Compound; Space group; Case; lab value; Functional; Remark; Result
trigonal GeSn5; P3m1, #156; -3% uniaxial strain along [0001]; -; LAK; -; density of states within about 0.2 eV of the Fermi level 0.052 states/eV per atom
TbCo2Si; Pnma; -; -; PBE; -; "lattice constant a 6.917 Å; lattice constant b 6.407 Å; lattice constant c 5.407 Å"
Cd4STe3; P-4m2; -; -; HSE06@PBE; -; computed band gap 1.20 eV
orthorhombic Zn3PSb; Pmm2, #25; +1.2% biaxial strain in the (001) plane; -; PBEsol; -; "longest distance from Sb to its first shell of neighbours 2.722 Å; strain normal to the (001) plane -1.147 %"
rocksalt ZrN; Fm-3m, #225; -; volume 11.99 Å³/atom (diffraction); PBE; -; volume 12.1 Å³ per atom
cubic ZnSe; Fm-3m, #225; -; ZnSe (F-43m): formation enthalpy -170.3 kJ/mol; PBEsol; -; formation energy -0.44 eV per atom
hexagonal PbCdSe2; P-6m2, #187; -; -; rev-vdW-DF2; -; formation energy -0.29 eV per atom
TiSnSe4; -; 2D form; -; HSE03; doubtful: this k-mesh is coarse for a metal; work function 5.73 eV